Computed values

HSE06@PBE gives Se (selenium) (space group P3121) a theoretical smallest direct gap of 1.103 eV. Experimentally, Se (P3121) has a smallest direct gap of 1.95 eV (at an unstated temperature).
r2SCAN gives lanthanum dititanate pyrochlore (+3% biaxial strain in the (110) plane, other dimensions held) (remark: doubtful) an energy relative to the unstrained cell of 28.50 meV/atom.
r2SCAN+SOC gives Li2Sr6SbAsO12 (space group R-3) a hole mass (harmonic mean over directions) of 2.136 m_e.
PBEsol predicts that WGeC2 (space group P3m1) (on the lattice of WSiC2) has a density of states within about 0.4 eV of the Fermi level of 0.312 states/eV per atom.
LDA gives FeCdSb2S2 (space group Pm) an energy of formation of -0.28 eV per atom.
PET-MAD-S 1.6 (machine-learned potential) predicts that Ga5NSb4 (space group I-4) has a shear modulus (Hill average) of 35.66 GPa, a Young's modulus (Hill average) of 89.08 GPa, an elastic constant C11 of 99.23 GPa, an elastic constant C12 of 34.11 GPa, an elastic constant C13 of 42.83 GPa and an elastic constant C33 of 94.82 GPa.
PBE gives AgNiAsCl (space group R3m) (+0.8% biaxial strain in the (0001) plane) a strain normal to the (0001) plane of -0.726 %.
PBEsol gives TiW3Al2C2 (space group P3m1) a volume of 13.1 Å³ per atom.
LDA predicts that Au3AgIn (space group P3m1) (-1% biaxial strain in the (0001) plane) has a volume of 19.1 Å³ per atom.
GLLB-SC predicts that an atomically thin sheet of SnMgO2 has a mean electron mass of 0.74 electron masses.
r2SCAN gives Zr2NbWC4 (space group C2/m) (+1.2% uniaxial strain along [100]) a density of states within about 0.2 eV of the Fermi level of 0.312 states/eV per atom, an energy relative to the unstrained cell of 2.281 meV/atom and a uniaxial stress, positive in tension of 5.380 GPa.
r2SCAN predicts that an atomically thin sheet of CoBr2 (cobalt(II) bromide) has an ionization potential of 6.69 eV.
vdW-DF-cx predicts that Sn2Ga2O5 (space group P-3m1) has a theoretical band gap of 0.00 eV.
r2SCAN+D3(BJ) predicts that Ga4TeSe3 (space group P-3m1) (P-3m1 order with 0% unlike pairs) has an energy relative to the P-3m1 order with 17% unlike pairs of -0.195 meV/atom.
PBE predicts that hexagonal close-packed niobium has a density of states within about 0.2 eV of the Fermi level of 1.352 states/eV per atom and a mean Fermi velocity of 4.921 10⁵ m/s.
PBE+D3(BJ) predicts that Zr2TiMoSe8 (space group P2/m) (-3% uniaxial strain along [010]) has a longest distance from Se to its first shell of neighbours of 2.672 Å and a mean transverse strain of 0.689 %.
PBEsol gives MgCo2O3 (space group P3m1) (at 16 GPa) a largest spin moment on one atom of 2.086 μB.
PBE gives La3Cr3Bi4 (space group I-4) an energy of formation of -0.23 eV per atom.
PET-OMat-S+D3(BJ) (machine-learned potential) predicts that Na3Cl2Br (space group Immm) has an energy of formation of -1.99 eV per atom.
PBEsol gives ScCu2GaO4 (space group C2/m) a mean electron mass of 0.48 electron masses.
PBEsol predicts that NiCu (space group P-6m2) (remark: doubtful: the k-mesh, or the interpolation on it, may be too coarse) has a density of states within about 0.2 eV of the Fermi level of 0.833 states/eV per atom and a mean Fermi velocity of 3.442 10⁵ m/s.
PBEsol gives Rh2O3(II)-type indium oxide (-2.4% uniaxial strain along [001]) a volume of 12.3 Å³ per atom. As measured, unstrained In2O3 (R-3c) has a volume of 12.61 Å³/atom (diffraction).
HSE06+D3(BJ) gives an atomically thin sheet of Tl2AlGaSe2Te2 a theoretical smallest direct gap of 1.532 eV.
r2SCAN+rVV10 predicts that ordered PbGe0.5Si2.5 (space group Cm) (-1% uniaxial strain along [010]) has a density of states within about 0.2 eV of the Fermi level of 0.071 states/eV per atom.